Computed values

Q: What does r²SCAN give for PtGaO4 (Cmmm)?
A: The bulk modulus is 214 GPa.

Q: What does r²SCAN give for orthorhombic Hf3IrN (Cmcm, #63)?
A: The bulk modulus is 201 GPa.

Task: estimate the PBEsol result for hexagonal InTaS2 (P-6m2, #187).
Answer: bulk modulus 61 GPa

Task: estimate the r²SCAN result for the neutral V_Te defect in trigonal AlSiTe3 (P-31m, #162).
Answer: change of the net moment by a vacancy 0.00 μB

Q: What does r2SCAN, against HSE06's band edges give for vanadium incorporated on the zirconium sublattice in orthorhombic zirconium dioxide (Pca21, #29)?
A: The defect's donor level, below the conduction-band bottom is 3.26 eV, the defect's acceptor level, above the valence-band top is 2.79 eV, the defect's deepest level, from the nearer band edge is 2.70 eV, the peak of the defect's emission is 1.78 eV and the defect's classical barrier to capture is 0.77 eV.

Q: What does the study of a defect (r2SCAN+rVV10, against HSE06's band edges) give for the Be_i defect in anti-Ruddlesden–Popper Ca4Bi2O?
A: The defect's formation energy in mid-gap, under the growth that favours it is 2.20 eV and the interstitial's formation energy in mid-gap, from its element is 2.16 eV.

Task: estimate the r²SCAN result for triclinic La7Ga16ZrO36 (P1, #1).
Answer: energy of formation -2.60 eV per atom

Q: What does HSE06 give for orthorhombic Ca2In2O5 (Ima2, #46)?
A: The theoretical least direct gap is 2.38 eV.

Q: What does r2SCAN+rVV10 give for trigonal Mn2HfS6 (P-3m1, #164) (remark: the magnetic order is undecided)?
A: The net moment is 0.67 μB per atom.

Q: What does the study of a defect in HSE06 (with r2SCAN's lattice and size correction) give for Sn on Bi's site in BiSc3S6 (P21/m)?
A: The defect's donor level by HSE06, below the conduction-band bottom is 1.88 eV, the defect's acceptor level by HSE06, above the valence-band top is 0.53 eV and the defect's deepest level by HSE06, from the nearer band edge is 0.53 eV.

Task: estimate the r²SCAN result for wurtzite-derived magnesium germanium nitride.
Answer: electronic permittivity by r2SCAN 4.64

Q: What does r2SCAN+rVV10 give for a (010)-oriented surface of orthorhombic Ba2SmInSe5 (Cmc21, #36)?
A: The surface energy is 0.52 J/m².

Q: What does r2SCAN+rVV10 give for the (211) surface of LiSH (Pcca)?
A: The surface energy is 0.41 J/m².

Task: estimate the HSE06 result for orthorhombic GdSI (Pmmn, #59).
Answer: theoretical band gap 3.54 eV

Task: estimate the r²SCAN result for rhombohedral rubidium metaborate (R-3c, #167).
Answer: volume 16.1 Å³ per atom
Experimentally, RbBO2 (R-3c) has a volume of 16.12 Å³/atom (293 K, diffraction).

Q: What does r²SCAN give for Co (P4132)?
A: The shear modulus is 74 GPa and the Young's modulus is 198 GPa.
Experimentally, Co (P63/mmc) has a shear modulus of 79 GPa and a Young's modulus of 211 GPa (modulus in tension).

Q: What does HSE06 give for tetragonal BaLa2ZnS5 (I4/mcm, #140)?
A: The energy of formation is -2.10 eV per atom.

Q: What does r²SCAN give for tetragonal TiNbC2 (P4/mmm, #123)?
A: The net moment is 0.00 μB per atom.

Q: What does r²SCAN give for monoclinic Ba2ZnO3 (C2/c, #15)?
A: The electronic permittivity is 4.02, the lowest optical vibration at Γ is 54 cm⁻¹ and the highest vibration at Γ, with the longitudinal shift is 613 cm⁻¹.

Q: What does r2SCAN+rVV10 give for a (211)-oriented surface of tetragonal Al4SnBi2Te (I-42m, #121)?
A: The surface energy is 0.69 J/m².

Task: estimate the r²SCAN result for Pd2Au (C2/c).
Answer: density 14.32 g/cm³, energy above competing phases 38 meV/atom, cohesive energy 3.91 eV/atom and states at Fermi level 1.33 per eV per atom

Q: What does PBEsol give for ScTaRu2 (Fm-3m)?
A: The net moment is 0.00 μB per atom.

Q: What does PBE0 give for rhombohedral Mg8Sc15TiO32 (R-3m, #166)?
A: The theoretical band gap is 3.14 eV.

Task: estimate the r²SCAN result for hexagonal TmRh6Si4 (P-6m2, #187).
Answer: energy of the cheapest swap of two unlike atoms 3.37 eV

Task: estimate the r2SCAN+rVV10 result for tetragonal AgCuCdSiS4 (I-4, #82).
Answer: volume 20.3 Å³ per atom

Q: What does r²SCAN give for orthorhombic LiCu2F5 (Cmcm, #63)?
A: The shear modulus is 22 GPa and the Young's modulus is 58 GPa.

Task: estimate the r2SCAN with independent particles and HSE06's gap result for orthorhombic Ba2Si5N8 (Pmn21, #31) (gap: HSE06, wavelength: 589, thickness: 500).
Answer: spread of the onset of absorption between polarisations 0.08 eV, absorption coefficient at 589 nm 0.00 per μm, limiting solar efficiency of a film 500 nm thick 0.0 %, electronic permittivity by independent particles 4.37 and Abbe number 35.0

Task: estimate the r2SCAN+rVV10 result for tetragonal CuCd2AlSe4 (I-42m, #121).
Answer: volume 24.7 Å³ per atom

Q: What does r²SCAN give for monoclinic YNb3O9 (C2/c, #15)?
A: The bulk modulus is 21 GPa.

Task: estimate the r²SCAN result for the (10-11) surface of NbAl2 (P63/mmc).
Answer: work function 4.24 eV

Q: What does r²SCAN give for rhombohedral Bi2TeS2 (R3m, #160)?
A: The holes' distance to the next band at their edge is 0.61 eV.

Q: What does r2SCAN+rVV10 give for tetragonal GeS2 (I-42d)?
A: The shear modulus is 17 GPa and the Young's modulus is 42 GPa.
Experimentally, GeS2 (amorphous) has a shear modulus of 8.9 GPa and a Young's modulus of 20 GPa.